Benchmark for LiNO3·3H2O (Cmcm)

### Formation energy
| source | value | notes |
|---|---|---|
| r2SCAN+D4 | -1.062 eV/atom | calculated |
| r2SCAN+rVV10 | -1.073 eV/atom | calculated |
| experiment | -1375 kJ/mol for LiNO3(H2O)3, or -1.018 eV/atom | formation enthalpy, 298 K |
| experiment | -1374 kJ/mol for LiNO3(H2O)3, or -1.017 eV/atom | formation enthalpy |

### Density
| source | value | notes |
|---|---|---|
| r2SCAN+D4 | 1.66 g/cm³ | calculated |
| r2SCAN+rVV10 | 1.69 g/cm³ | calculated |
| experiment | 1550 kg/m³, or 1.55 g/cm³ | - |
| experiment | 1575 kg/m³, or 1.575 g/cm³ | - |
| experiment | 1.6 g/cm³ | - |

### Volume
| source | value | notes |
|---|---|---|
| r2SCAN+rVV10 | 8.64 Å³/atom | calculated |
| r2SCAN+D4 | 8.77 Å³/atom | calculated |
| experiment | 9.26 Å³/atom | diffraction |